trigonal ordered LiBa0.5Ca0.5Sb (P-3m1) by PBEsol (remark: without LO-TO splitting) => highest-frequency Γ mode without LO–TO splitting 368 cm-1
Nb4Co (Fmmm) by PET-OMat-S (machine-learned potential) (remark: without LO-TO splitting) => highest-frequency Γ mode without LO–TO splitting 230 cm-1
monoclinic FeGa2Zr6N3 (C2/m) by PBEsol (remark: without LO-TO splitting) => highest-frequency Γ mode without LO–TO splitting 531 cm-1
orthorhombic TiSc2O5 (Cmc2_1) by PBEsol (remark: without LO-TO splitting) => highest-frequency Γ mode without LO–TO splitting 916 cm-1
orthorhombic Cu2SiSeTe2 (Cmc2_1) by PBEsol (remark: without LO-TO splitting) => highest-frequency Γ mode without LO–TO splitting 357 cm-1
monoclinic In2Te5 (C2/m), uniaxial strain ε = +1.5% along [010] by r2SCAN+D3(BJ) (remark: without LO-TO splitting) => highest-frequency Γ mode without LO–TO splitting 202 cm-1
orthorhombic W3Ta2Ti (Cmm2) by EAM (force field) (remark: without LO-TO splitting) => highest-frequency Γ mode without LO–TO splitting 253 cm-1
monoclinic ordered AlCuSTe0.5Se0.5 (Cm), constrained to the Sc2Cu2S2TeSe lattice by r2SCAN (remark: doubtful: a control may not isolate what it is meant to, or may not be quite as described; without LO-TO splitting) => highest-frequency Γ mode without LO–TO splitting 381 cm-1
rhombohedral GeSb2Se2Te2 (R-3m), -1% isotropic strain within the (10-10) plane by PBEsol (remark: without LO-TO splitting) => highest-frequency Γ mode without LO–TO splitting 175 cm-1
triclinic AgSO4 (P-1), +1.5% isotropic strain within the (010) plane by PBEsol (remark: without LO-TO splitting) => highest-frequency Γ mode without LO–TO splitting 1076 cm-1 [experimental value: unstrained AgSO4 (beta, monoclinic CuSO4-related, P21/c): highest zone-centre phonon = 1184 cm⁻¹ (powder, Raman spectroscopy)]
rhombohedral Zr3S5Se (R3) by r2SCAN+D3(BJ) (remark: without LO-TO splitting) => highest-frequency Γ mode without LO–TO splitting 324 cm-1
tetragonal ZnPdYGe2 (I-4m2) by HSE06 (remark: without LO-TO splitting) => highest-frequency Γ mode without LO–TO splitting 282 cm-1
tetragonal PtRu2Nb (P4/mmm), shear strain of +1.12% between the [100] and [001] directions by r2SCAN (remark: without LO-TO splitting) => highest-frequency Γ mode without LO–TO splitting 208 cm-1
BaMgCu2P2 (P-3m1) by r2SCAN (remark: without LO-TO splitting) => highest-frequency Γ mode without LO–TO splitting 270 cm-1
A-type Y2O3 (P-3m1) by HSE12 (remark: without LO-TO splitting) => highest-frequency Γ mode without LO–TO splitting 510 cm-1 [experimental value: Y2O3 (Ia-3): highest zone-centre phonon = 592 cm⁻¹ (powder, Raman)]
orthorhombic TaMo2Si3 (Amm2) by SevenNet-l3i5 (machine-learned potential) (remark: without LO-TO splitting) => highest-frequency Γ mode without LO–TO splitting 339 cm-1
trigonal Sn4Ge7Si (P3m1), -3% isotropic strain within the (0001) plane by PBEsol (remark: without LO-TO splitting) => highest-frequency Γ mode without LO–TO splitting 362 cm-1
cubic AlLiCs2Cl6 (Fm-3m), +1.5% isotropic strain within the (111) plane by HSE06 (remark: without LO-TO splitting) => highest-frequency Γ mode without LO–TO splitting 326 cm-1
rhombohedral SnB2TiS6 (R-3) by r2SCAN (remark: without LO-TO splitting) => highest-frequency Γ mode without LO–TO splitting 812 cm-1
KAlPH (P63mc) by PBEsol (remark: without LO-TO splitting) => highest-frequency Γ mode without LO–TO splitting 1645 cm-1
monoclinic PbCdCu2STe3 (Cm) by SevenNet-0 (machine-learned potential) (remark: without LO-TO splitting) => highest-frequency Γ mode without LO–TO splitting 282 cm-1
trigonal In2Mg2Se3Te2 (P-3m1) by PET-OMAD-S+D3(BJ) (machine-learned potential) (remark: without LO-TO splitting) => highest-frequency Γ mode without LO–TO splitting 292 cm-1
W3Se2Te4 (P-6m2), -0.8% uniaxial strain along [0001] by rVV10 (remark: without LO-TO splitting) => highest-frequency Γ mode without LO–TO splitting 272 cm-1
stannite-type SnCdCu2Te4 by PBEsol (remark: without LO-TO splitting) => highest-frequency Γ mode without LO–TO splitting 184 cm-1 [experimental value: highest zone-centre phonon = 196 cm⁻¹ (powder, Raman)]